Simulation summary

YFeB in P4/nmm, neutral Y-on-Fe antisite, 24-atom cell, from the pure elements
functional: GGA-PBEsol
formation energy: 4.3 eV

AsP in P21/m, sheet, 1 layer
functional: r2SCAN+D4
cleavage energy: 0.2 J/m2

AlAgSr<sub>2</sub> in P2<sub>1</sub>/m
functional: r2SCAN meta-GGA
density of states within about 0.2 eV of the Fermi level: 0.612 states/eV per atom

In<sub>2</sub>AgAu<sub>8</sub>(001) in Immm, film thickness 5.9 Å
functional: HSE06 hybrid DFT
calculated band gap: 0.0 eV

Bi<sub>2</sub>BaO<sub>6</sub>(10-11) in P-31m, film thickness 11.1 Å
functional: HSE06 hybrid DFT
mean distance to the nearest neighbour: 2.129 Å
distance between the film's outermost nuclei: 9.702 Å
shortest distance between two atoms: 1.952 Å

AlWMo<sub>2</sub> in P4/mmm
functional: MACE-MPA-0 (machine-learned potential)
elastic constant C44: 74.73 GPa
Poisson's ratio (Hill average): 0.345
longitudinal speed of sound in a polycrystal: 5.403 km/s
transverse speed of sound in a polycrystal: 2.629 km/s
elastic Debye temperature: 353.4 K

Bi<sub>2</sub>Sr<sub>2</sub>O<sub>2</sub>Te<sub>3</sub>(010) in C2/m, film thickness 6.4 Å
functional: MACE-MPA-0 (machine-learned potential)
surface energy: 0.5 J/m2

CdSb2O6 in P-31m, Sn substituting for Sb, 1 in 6
functional: r2SCAN meta-GGA
calculated widest gap near the Fermi level: 2.179 eV
calculated gap between filled and empty levels: 0.000 eV
experiment: undoped CdSb2O6 (P-31m): band gap 3.48 eV (powder, diffuse reflectance)

VWGe4 in P4/mmm, (110) surface, 9.3 Å film
functional: r2SCAN meta-GGA
density of states within about 0.2 eV of the Fermi level: 0.565 states/eV per atom
spin polarisation near the Fermi level: 6.58 %
largest spin moment on one atom: 2.374 μB

Ag<sub>6</sub>SiSO<sub>8</sub> in I4<sub>1</sub>/amd, copper substituting for silver (5-fold site), 1/12 substitution
functional: HSE06 hybrid DFT
calculated gap between filled and empty levels: 1.089 eV

NaCl-type YbP, neutral native phosphorus interstitial, 32-site supercell, μ_Yb at the Yb-rich limit
functional: r2SCAN meta-GGA
remark: doubtful
formation energy: 2.7 eV

TiWHf<sub>2</sub>O<sub>8</sub> in C2, neutral vacancy on the hafnium sublattice, 36-atom supercell, elemental reference states
functional: r2SCAN meta-GGA
remark: doubtful
formation energy: 3.8 eV

TaTlRa<sub>2</sub>O<sub>6</sub>(110) in Fm-3m, film thickness 12.0 Å
functional: HSE12s
remark: doubtful: it includes the strain energy of another functional's geometry
surface energy: 1.1 J/m2

AlB<sub>2</sub> in P6/mmm, silver substituting for aluminum, 1/24 substitution
functional: GGA-PBEsol
density of states within about 0.4 eV of the Fermi level: 0.130 states/eV per atom

SnVMo<sub>2</sub>S<sub>8</sub> in Imm2
functional: rVV10
formation energy: -0.7 eV/atom

MnC₄N₆ in P4₂/mnm, B dopant on a C site (BC), 12.5% B doping
functional: HSEsol
remark: not the ground state; doubtful: the cell isn't fully relaxed
calculated widest gap near the Fermi level: 3.192 eV
calculated gap between filled and empty levels: 3.192 eV
net spin moment of the cell: 9 μB
largest spin moment on one atom: 4.370 μB

Sc<sub>3</sub>Te<sub>4</sub>(001) in C2/m, film thickness 6.3 Å
functional: HSE06 hybrid DFT
remark: doubtful: it includes the strain energy of another functional's geometry
surface energy: 0.9 J/m2

NiYMg<sub>2</sub> in Cmcm
functional: SevenNet-l3i5 (machine-learned potential)
remark: without LO-TO splitting
highest zone-center phonon frequency: 235 cm-1

stannite-type SnZnCu<sub>2</sub>S<sub>4</sub>, titanium substituting for tin, 1/5 substitution
functional: optB86b-vdW
remark: doubtful: it includes the strain energy of another functional's geometry
substitution energy: -2.3 eV

GaPtLa<sub>2</sub>(010) in P2<sub>1</sub>/m, film thickness 6.5 Å
functional: r2SCAN meta-GGA
mean distance to the nearest neighbour: 2.889 Å
distance between the film's outermost nuclei: 4.628 Å
shortest distance between two atoms: 2.584 Å

Ga<sub>5</sub>Rh<sub>2</sub>(001) in C2/c, film thickness 3.6 Å
functional: HSE06 hybrid DFT
calculated band gap: 0.0 eV

InAg<sub>5</sub>Sr, (100) slab, ca. 7 Å thick, outermost silver exchanged for lithium
functional: GGA-PBEsol
work function: 2.8 eV

AgNbTaF<sub>12</sub> in P1
functional: SG4
remark: doubtful: it includes the strain energy of another functional's geometry
energy of mixing from Ta2AgF12 and Nb2AgF12 in the P-1 structure: -0.014 meV/atom

GaOsNbMg in F-43m
functional: HSE06 hybrid DFT
calculated widest gap near the Fermi level: 0.971 eV
calculated gap between filled and empty levels: 0.971 eV

Al<sub>8</sub>Rh<sub>2</sub>Fe, (001) slab, thickness: approx. 11 Å, indexing: ordered cell
functional: GGA-PBEsol
remark: not the ground state
calculated band gap: 0.0 eV

Rb3RhF6 in P-3m1
functional: r2SCAN meta-GGA
volume: 22 Å³/atom

CuCs<sub>5</sub>Sb<sub>2</sub> in R-3m
functional: SevenNet-0 (machine-learned potential)
elastic constant C44: 7.46 GPa
Poisson's ratio (Hill average): 0.299
longitudinal speed of sound in a polycrystal: 2.471 km/s
transverse speed of sound in a polycrystal: 1.323 km/s
elastic Debye temperature: 122.1 K

Zn<sub>3</sub>AuSr<sub>4</sub> in Pmm2, neutral vacancy on the zinc sublattice (site 3 of 3), 32-site supercell
functional: GGA-PBEsol
density of states within about 0.4 eV of the Fermi level: 0.797 states/eV per atom

ordered Sc<sub>0.25</sub>In<sub>0.375</sub>Ga<sub>0.375</sub>N in Cm, neutral vacancy on the gallium sublattice (site 1 of 3), 32-atom supercell, elemental reference states
functional: r2SCAN+rVV10
remark: doubtful: it includes the strain energy of another functional's geometry
formation energy: 6.9 eV

YScO4 in Cm, (010) surface, 3.5 Å film
functional: GGA-PBEsol
electron affinity: 2.0 eV

Ir<sub>9</sub>CrNb<sub>2</sub> in P4/mmm, neutral vacancy on the iridium sublattice (site 3 of 4), 48-site supercell
functional: r2SCAN meta-GGA
mean outward shift of the defect site's first shell of neighbours: -0.030 Å
largest shift of a host atom: 0.077 Å

Al<sub>4</sub>CoIr<sub>5</sub>(110) in P4/mmm, film thickness 4.2 Å
functional: HISS
net magnetic moment: 0.2 μB/atom